Calculated properties

Compound & Space group & System & observed & Method & Remark & Result \\
\hline
rhombohedral SnTe & R$\bar{3}$m, no. 166 & neutral Sn vacancy (V$_{Sn}$), 32-atom simulation cell, +0.75% equibiaxial strain parallel to (0001) & - & DFT (PBEsol) & - & mean outward displacement of first-shell atoms from the defect site 0.017 Å; maximum host-atom displacement 0.051 Å \\
chalcopyrite-type CuPN$_2$ & - & (110) facet, 9.3 Å thick & - & r2SCAN meta-GGA & - & mean nearest-neighbour (NN) spacing 1.714 Å; extent of the slab's atomic coordinates along the surface normal 8.941 Å; min. internuclear distance 1.548 Å \\
trigonal ordered SnS$_{1.5}$Se$_{0.5}$ & P3m1, no. 156 & neutral Se-on-Sn antisite (Se$_{Sn}$) (next to 3 S and 3 Se), 24-atom simulation cell & - & PBE+D3(BJ) & - & mean outward displacement of first-shell atoms from the defect site -0.021 Å; maximum host-atom displacement 0.047 Å \\
Ta2ReMoS8 & Cm & - & - & DFT (PBE) & doubtful: it includes the strain energy of another functional's geometry & enthalpy of mixing ΔH$_{mix}$ from the Pm end members TaMoS$_4$ and TaReS$_4$ -8.512 meV/atom \\
rhombohedral MgAg & R$\bar{3}$m, no. 166 & - & - & r2SCAN meta-GGA & - & density of states within about 0.4 eV of the Fermi energy 0.290 states/eV per atom \\
orthorhombic Na$_2$Se$_3$ & Cmc2$_1$, no. 36 & - & - & DFT (PBEsol) & doubtful & hole effective mass (harmonic mean over directions) 0.508 m0 \\
Ba2ZrSnP2Cl2 & - & sheet & - & HSE06 hybrid DFT & doubtful: it includes the strain energy of another functional's geometry & mixing energy relative to isostructural BaSnPCl and BaZrPCl sheets -103.4 meV/atom \\
chalcopyrite CuGaSe2 & I-42d & (110) surface, 9.8 Å film & CuGaSe2 (I-42d): electron affinity 4 eV & DFT (PBEsol) & - & electron affinity (EA) 4.1 eV \\
monoclinic ordered Hf$_{1.5}$Ti$_{1.5}$CN$_2$ & Cm, no. 8 & Zr-on-Ti substitution (Zr$_{Ti}$) (next to 1 C and 5 N), 1 out of 9 & - & DFT (PBEsol) & - & energy of substitution 0.0 eV \\
trigonal LiBaP & P31m, no. 157 & C-on-P substitution (C$_{P}$) (next to 3 Ba and 6 Li), 1 out of 9 & - & DFT-LDA & - & M$_{tot}$ per cell 0.970 μ_B; max. atomic spin moment m$_s$ 0.646 μ_B \\
tetragonal YSc$_2$InN$_4$ & I4/mmm, no. 139 & (100) facet, 11.6 Å thick & - & HSEsol & - & valence band maximum below the vacuum level 4.3 eV \\
Mn$_2$AsPS$_6$ & - & ultrathin sheet & - & HSE06 hybrid DFT & doubtful & theoretical bandgap energy 0.6 eV \\
trigonal Se & P3$_1$21, no. 152 & - & - & r²SCAN+D3(BJ) & - & CBM effective mass 0.12 m0 \\
Ni & Fm-3m & (111) surface, 8.0 Å film & Ni (Fm-3m): mean surface energy 1.86 J/m² (in ultra high vacuum or helium) & ADP (force field) & - & specific surface energy 2.0 J m-2 \\
Zr2GeSiO8 & I-4 & neutral Si-on-Zr antisite (site 1 of 2), 24-atom cell, from the pure elements & - & WC & doubtful: it includes the strain energy of another functional's geometry & formation energy 6.8 eV \\
Cd3SSe2 & P-3m1 & (11-20) surface, 5.9 Å film & - & RPBE & - & theoretical bandgap energy 0.0 eV \\
trigonal Ga$_2$AlPAs$_2$ & P3m1, no. 156 & (11$\bar{2}$0) facet, 7.9 Å thick & - & DFT (PBEsol) & - & electron affinity (EA) 4.2 eV \\
monoclinic YScTaNbO$_8$ & P2, no. 3 & - & - & r²SCAN+D3(BJ)-ATM & - & theoretical bandgap energy 4.2 eV \\
CrSi & P63/mmc & (11-20) surface, 4.2 Å film & CrSi (P213): work function 3.47 eV (298 K) & DFT (PBE) & - & WF 4.9 eV \\
rhombohedral Zn$_{18}$Te$_{17}$Cl & R3m, no. 160 & - & - & DFT (PBE) & doubtful & max. atomic spin moment m$_s$ 0.015 μ_B \\
TiVSiGe & Pm & Zn substituting for Ge, under -0.8% of biaxial strain in the (010) plane (on the ordered crystal's own axes), 1 in 6 & - & PET-OMAD-S (machine-learned potential) & - & energy of substitution 0.3 eV \\
monoclinic HfGeSi$_4$N$_8$ & Pm, no. 6 & - & - & PBE0@PBE & - & theoretical bandgap energy 5.0 eV \\
trigonal MnFe$_5$ & P$\bar{3}$m1, no. 164 & - & - & PET-OMat-S (machine-learned potential) & - & E$_{form}$ 0.0 eV per atom \\
cubic RbCdCl$_3$ & Pm$\bar{3}$m, no. 221 & - & RbCdCl3 (Pnma): volume 26.90 Å³/atom (diffraction) & DFT-LDA & - & V/N 26 Å3/atom \\
hexagonal HgZn$_2$S$_3$ & P6$_3$mc, no. 186 & In-on-Hg substitution (In$_{Hg}$), 1 out of 6 & - & PBE+D3(BJ) & doubtful: it includes the strain energy of another functional's geometry & energy of substitution -0.2 eV \\
L12-ordered NiPt$_3$ & - & - & - & DFT (PBE) & not the ground state & calculated density 18.38 g cm⁻³; mean nearest-neighbour (NN) spacing 2.740 Å; cell length a 3.875 Å; average distance between Ni and its 12 nearest neighbours 2.740 Å; average distance between Pt and its 12 nearest neighbours 2.740 Å \\
cubic Laves phase HfZn$_2$ & - & neutral Zn vacancy (V$_{Zn}$), zinc-rich, 24 atoms/cell & - & PET-OMAD-S (machine-learned potential) & - & formation energy 1.9 eV \\
trigonal Cu$_2$InScO$_4$ & P$\bar{3}$m1, no. 164 & - & - & HSE06 hybrid DFT & - & theoretical bandgap energy 2.1 eV \\
hexagonal TaC & P6$_3$mc, no. 186 & neutral Ta vacancy (V$_{Ta}$) (site 2 of 2), tantalum-rich, 32 atoms/cell & - & r²SCAN+rVV10 & doubtful: it includes the strain energy of another functional's geometry & formation energy 4.3 eV \\
beta-PbO & - & ultrathin sheet, 1L & - & MACE-MPA-0+D3(BJ) (machine-learned potential) & - & E$_{form}$ -1.2 eV per atom \\
orthorhombic HfTaNbC$_3$ & Imm2, no. 44 & (010) facet, 4.5 Å thick & - & r2SCAN meta-GGA & - & density of states within about 0.2 eV of the Fermi energy 0.374 states/eV per atom \\
rhombohedral Y$_2$O$_3$ & R$\bar{3}$c, no. 167 & - & Y2O3 (Ia-3): band gap 5.5 eV & LDA (VWN) & - & theoretical largest gap near E$_F$ 4.361 eV; theoretical electronic gap between occupied and empty levels 4.361 eV \\